DFT results

DFT (LDA) run on MoSTe in P-3m1, No. 164, sheet, 2 monolayers finished: ionization energy = 6.1 eV
PBE+D3 run on (11-20) HgZnTe2 surface in P3m1, No. 156, 8.9 Å thick film finished: ionization energy = 5.2 eV
DFT-PBE run on Sn3TeSe5, sheet (remark: doubtful) finished: ionization energy = 5.9 eV
DFT-HSE06 run on (11-20) Sn2GeSi surface in R3m, No. 160, H-terminated 4.3 Å slab finished: ionization energy = 5.4 eV
rev-vdW-DF2 run on In2TeSe in P6_3mc, No. 186, sheet, 1 ML (remark: doubtful) finished: ionization energy = 5.5 eV
DFT-r2SCAN run on diamond-cubic Ge in Fd-3m, (001) surface, 14.4 Å film, hydrogen-capped finished: ionization energy = 4.7 eV
DFT-PBEsol run on (010) Sc3Al2N5 surface in Immm, No. 71, 8.8 Å thick film finished: ionization energy = 3.9 eV
DFT (LDA) run on BN in P-6m2, No. 187, sheet, 2 monolayers (remark: doubtful) finished: ionization energy = 6.1 eV
rSCAN run on (11-20) CdZnSe2 surface in R3m, No. 160, 4.2 Å thick film finished: ionization energy = 6.1 eV
DFT-PBEsol run on In5P2AsSb2 in Cm, (010) surface, 6.5 Å film finished: ionization energy = 4.9 eV
PBE+D3 run on (100) PbSnOF2 surface in Pmmn, No. 59, 11.9 Å thick film finished: ionization energy = 5.9 eV
HSE06@PBE run on (11-20) PbSnSSe surface in R3m, No. 160, 6.3 Å thick film finished: ionization energy = 4.5 eV
PBE0 run on (010) AlNbO4 surface in Pbcn, No. 60, 16.9 Å thick film finished: ionization energy = 8.3 eV
revPBE+D3(BJ) run on Li2Ag2Cl3Br in R3m, (11-20) surface, 7.6 Å film finished: ionization energy = 6.0 eV
PW91 run on Li2HCl in R-3m, (11-20) surface, 11.6 Å film finished: ionization energy = 5.4 eV
DFT-PBEsol run on WPBr, sheet (remark: doubtful) finished: ionization energy = 3.2 eV
PBE+D3(BJ) run on Cu2WS4 in P-42m, sheet, 1 layer finished: ionization energy = 5.7 eV
HSE06@PBE run on Ga2O3 in R-3, (11-20) surface, 10.2 Å film finished: ionization energy = 9.1 eV
DFT-PBEsol run on (111) α-Sn surface in Fd-3m, No. 227, H-terminated 3.8 Å slab finished: ionization energy = 4.9 eV
DFT (LDA) run on (10-10) alpha-GaN surface, 11.2 Å thick film finished: ionization energy = 6.0 eV; vs experimental value: GaN (P63mc): ionisation energy = 7.5 eV (p-type; sum of electron affinity and band gap)
PBE+D4 run on γ-GaSe, sheet, 2 monolayers finished: ionization energy = 5.5 eV; vs experimental value: GaSe (P-6m2): ionisation energy = 5.4 eV (ultraviolet photoemission in ultrahigh vacuum)
DFT-PBE run on (010) CdPbO2 surface in P2_1/m, No. 11, 6.0 Å thick film finished: ionization energy = 4.9 eV
WC run on BiSbSeTe2, sheet (remark: doubtful) finished: ionization energy = 5.3 eV
DFT (LDA) run on WO2Br2 in Pmma, No. 51, sheet, 2 monolayers finished: ionization energy = 7.0 eV
DFT-PBE run on (010) Ga2AlP2As surface in Imm2, No. 44, 5.9 Å thick film finished: ionization energy = 5.4 eV
DFT-PBEsol run on SnSiC2 in R3m, (11-20) surface, 6.6 Å film finished: ionization energy = 5.0 eV
revPBE+D3 run on Bi2Te2Se in R-3m, No. 166, sheet, 3 monolayers finished: ionization energy = 5.0 eV
HSE06@PBE run on alpha-cristobalite SiO2 in P41212, (100) surface, 10.2 Å film finished: ionization energy = 8.4 eV; vs experimental value: SiO2 (amorphous): ionisation energy = 9.4 eV
DFT (LDA) run on (110) chalcopyrite CuGaSe2 surface in I-42d, No. 122, 6.0 Å thick film finished: ionization energy = 5.7 eV
DFT-PBE run on (11-20) Y2CH2 surface in P-3m1, No. 164, 7.3 Å thick film finished: ionization energy = 2.4 eV
HSE06@PBE run on CdZnS2 in P3m1, (11-20) surface, 7.9 Å film finished: ionization energy = 6.9 eV
HSE06@PBE run on (11-20) AlBNAs surface in R3m, No. 160, 9.8 Å thick film finished: ionization energy = 5.1 eV